Simulation summary

We ran DFT-r2SCAN on Sn2Pb3SeTe4 in I4mm, no. 107 (+2.4% uniaxial strain along [100], other dimensions held) and found that its mean distance to the nearest neighbour is 3.040 Å, its shortest distance from Sn to its first shell of neighbours is 2.821 Å and its longest distance from Sn to its first shell of neighbours is 3.438 Å.

When RbBa2AgBr6 in R3 is calculated with MACE-MPA-0 (machine-learned potential), the bulk modulus is 16 GPa.

We ran r²SCAN+rVV10 on AuCsO2 in C2/m, no. 12 (remark: doubtful: it relaxed to a cell whose proportions differ from the given one's by over 8%) and found that its hole mass (harmonic mean over directions) is 1.425 m_e and its median energy of the optical transitions is 6.365 eV.

We ran SCAN on AuLa5S8 in I-4, no. 82 and found that its electron effective mass is 0.76 m_e.

As measured, PtSe2 (P-3m1) has a volume of 20.18 Å³/atom (diffraction). When platinum(IV) selenide in R-3m, no. 166 is calculated with optB88-vdW, the volume is 23.5 Å³/atom.

We ran DFT-PBEsol on Ni2Nb in Immm, no. 71 and found that its formation energy is -0.26 eV/atom.

When Lu4SiGe3O14 in R-3m, no. 166 is calculated with HSE06+BSE, the refractive index at 589 nm with excitons is 1.994.

Measurements on unstrained CdS (sphalerite, F-43m) find a band gap of 2.42 eV (298 K). We ran evGW@r²SCAN on zinc-blende CdS in F-43m (+4.5% shear strain between [110] and [001]) and found that its calculated smallest direct gap is 2.382 eV.

When Pb3Ge2Se2Te3 in Imm2, no. 44 is calculated with DFT-r2SCAN, the volume is 30.6 Å³/atom.

When Ti2Si in I4/mcm is calculated with DFT-r2SCAN, the lattice constant a is 6.134 Å, the lattice constant c is 4.919 Å, the density is 4.444 g/cm³, the mean distance to the nearest neighbour is 2.573 Å and the mean distance from Ti to its 15 nearest neighbours is 2.978 Å.

When CuAu7 in Fm-3m, no. 225 is calculated with DFT-PBEsol, the bulk modulus is 172 GPa.

When Bi4S4I3Cl in Cm, no. 8 is calculated with PET-OMat-S+D3(BJ) (machine-learned potential), the lowest optical phonon at the zone centre (negative if imaginary) is 17.94 cm⁻¹.

When SnSc4C2Se in P-6m2, no. 187 is calculated with DFT-HSE06, the formation energy is -1.10 eV/atom.

When CoIrMnGe in F-43m, no. 216 (at 3 GPa) is calculated with DFT (LDA), the magnetic moment is 1.26 μB/atom.

We ran DFT-PBEsol on GaAuBa4 in P4/mmm, no. 123 and found that its shear modulus (Hill average) is 9.97 GPa, its Young's modulus (Hill average) is 25.09 GPa, its elastic constant C11 is 41.90 GPa, its elastic constant C12 is 12.39 GPa, its elastic constant C13 is 9.73 GPa and its elastic constant C33 is 19.76 GPa.

We ran DFT-HSE06 on ThGeSe in I4/mmm, no. 139 and found that its calculated band gap is 0.00 eV.